compound & symmetry & system & functional & cell volume per atom [Å^3/atom] & measured \\
\hline
Dy$_{2}$IrNi & Fm$\bar{3}$m & uniaxial strain ε = +1% along [001] & PET-OMat-S (machine-learned potential) & 19.7 & - \\
B1 MgO & - & - & revPBE & 9.8 & volume = 9.35 Å³/atom (300 K, diffraction) \\